We ran SevenNet-l3i5 (machine-learned potential) on BiNbO4 (Cmmm, No. 65) and found that its cell volume per atom is 14.6 A^3/atom. Experiment gives BiNbO4 (P-1) a volume of 13.55 Å³/atom (diffraction).
When ScInN2 (R-3m, No. 166) (+3% uniaxial strain along [0001], other dimensions held) is calculated with HSEsol+SOC, the calculated E_g (direct) is 2.986 eV.